Crystal, Symmetry, Case, Method, Remark, Result, measured
Sr7Ca3, P-1, "Y substituting for Sr (site 2 of 4), 1 in 21", DFT-PBEsol, -, energy of substitution 0.77 eV, -
monoclinic CSi2, Cm, "B_C defect (site 1 of 4), substitution level 1/12", DFT (LDA), doubtful: it includes the strain energy of another functional's geometry, energy of substitution -0.73 eV, -
Pt8Ni, I4/mmm, "(001) surface, 5.8 Å film", DFT-PBEsol, -, net magnetic moment μ 0.15 μ_B/atom, -
monoclinic GaGeSnY2, P21/m, "Cd_Ga defect, substitution level 1/6", r2SCAN+SOC, -, DOS within ~0.4 eV of EF 0.510 states/eV per atom, -
orthorhombic AgPt3Sb4Sr2, C222, -, OFR2, -, DOS within ~0.4 eV of EF 0.376 states/eV per atom, -
Mg2ScCu, C2/m, -, DFT (r2SCAN), -, DOS within ~0.4 eV of EF 0.631 states/eV per atom, -
Sb5Se8, F-43m, -, hybrid DFT (HSE06), -, DOS within ~0.4 eV of EF 0.192 states/eV per atom, -
tetragonal BiLaY, P4/nmm, "neutral V_Y defect, simulation box of 24 atoms", DFT-PBEsol, -, DOS within ~0.4 eV of EF 1.151 states/eV per atom, -
tetragonal BaMnNiP2, I-4m2, -, DFT (r2SCAN), -, B0 95 GPa, -
monoclinic Cl2Cs, C2/m, "(0 1 0)-oriented surface, film thickness 11.8 Å", HSE03, -, valence band maximum below the vacuum level 5.94 eV, -
LaYCu2Si2, P-3m1, -, hybrid DFT (HSE06), -, computed E_gap 0.00 eV, -
tetragonal Au2Pd2V, I4/mmm, "(1 1 0)-oriented surface, film thickness 7.8 Å", DFT (LDA), -, DOS within ~0.2 eV of EF 0.745 states/eV per atom, -
hexagonal O9PbSi4, P-6c2, -, BEEF-vdW, -, computed E_gap 3.39 eV, -
tetragonal AgAu3La2Sn4, P-4m2, "neutral Au_La defect, 30-atom supercell, referenced to the pure elements", DFT-PBEsol, -, defect formation enthalpy ΔHf 3.76 eV, -
Pt8Te, I4/mmm, "neutral Pt vacancy (next to 11 Pt and 1 Te), 27-atom cell", DFT (r2SCAN), -, mean outward NN displacement Δr around the defect -0.084 Å; maximum change in position of a host atom 0.396 Å, -
monoclinic Rb2Se5V, C2, "(0 0 1)-oriented surface, film thickness 4.9 Å", r2SCAN+rVV10, not the ground state, conduction band minimum below the vacuum level 2.81 eV, -
cubic B12Ho, Fm-3m, "(0 0 1)-oriented surface, film thickness 7.4 Å", LDA+U+SOC, doubtful, DOS within ~0.2 eV of EF 0.307 states/eV per atom, -
Pd5Au2Zn2, C2/m, "neutral Pd vacancy (next to 2 Au, 6 Pd and 4 Zn), 36-atom cell, from the pure elements", DFT (r2SCAN), -, defect formation enthalpy ΔHf 0.94 eV, -
rhombohedral PtSe2, R-3m, "sheet, number of layers: 2", optB88-vdW, -, conduction band minimum below the vacuum level 4.62 eV, -
monoclinic Mg3S5SeZn3, Cm, "(0 1 0)-oriented surface, film thickness 11.8 Å", hybrid DFT (HSE06), -, computed smallest valence-to-conduction band gap at the same k-point 3.705 eV, -
orthorhombic Ba3CaSe4, Cmmm, "Sb_Se defect (next to 5 Ba and 1 Ca), substitution level 1/16", hybrid DFT (HSE06), -, computed largest energy gap near the Fermi level 0.932 eV; computed E_LUMO − E_HOMO 0.629 eV; total magnetic moment per cell 1 Bohr magnetons; largest local spin magnetic moment μ_spin 0.535 Bohr magnetons, -
GdTe3, Cmcm, "sheet, 1 layer", r2SCAN+D3(BJ), -, largest local spin magnetic moment μ_spin 6.791 Bohr magnetons, -
Mg5Au4Ge, P4/mmm, "(101) surface, 9.5 Å film", HISS, doubtful: it includes the strain energy of another functional's geometry, E_surf 1.05 J/m^2, -
hexagonal Ge3Ta3Ti2, P63/mcm, "neutral V_Ti defect, simulation box of 32 atoms", DFT-PBEsol, -, DOS within ~0.4 eV of EF 0.803 states/eV per atom, -
orthorhombic MgTe, Pmmn, "(0 1 0)-oriented surface, film thickness 7.0 Å", DFT (LDA), -, valence band maximum below the vacuum level 5.76 eV, -
rhombohedral BiIn4O8Sb3, R-3m, -, DFT (LDA), doubtful: it includes the strain energy of another functional's geometry, InBiO2–InSbO2 mixing energy (R-3m endmembers as reference) -1.085 meV atom⁻¹, -
CdZn5SeTe5, P3m1, "neutral Cu interstitial, 36-atom cell, from the pure elements", r2SCAN+D3(BJ)-ATM, -, defect formation enthalpy ΔHf 2.54 eV, -
monoclinic S3SeZr2, Pm, -, r2SCAN+D3(BJ), -, atomic volume 23.5 Å³ per atom, -
D03 Fe3Ge, -, -, DFT-PBEsol, -, DOS within ~0.2 eV of EF 0.775 states/eV per atom; mean Fermi speed 2.732 10⁵ m/s; spin polarization around the Fermi energy -18.26 %; largest local spin magnetic moment μ_spin 2.527 Bohr magnetons, "Fe3Ge (Pm-3m): ordered moment 2.2 μB (for Fe, magnetization and Mossbauer spectroscopy)"
orthorhombic S3Sc2, Fddd, "(0 0 1)-oriented surface, film thickness 21.8 Å", MS0, -, valence band maximum below the vacuum level 5.76 eV, -
BiSbTe3, C2/m, "P substituting for Te (next to 4 Te), 8.33% P", DFT-PBEsol, -, lattice parameter along the a axis 18.75 Å; lattice constant b 4.266 Å; unit cell dimension c 7.812 Å; mean distance between the dopant and its 4 nearest neighbours 2.838 Å; ΔV_atom/V_atom -3.558 %, -
LaOH, R-3m, "(11-20) surface, 10.0 Å film", hybrid DFT (HSE06), -, height difference between the highest and lowest nuclei in the film 8.144 Å; shortest interatomic distance 2.282 Å, -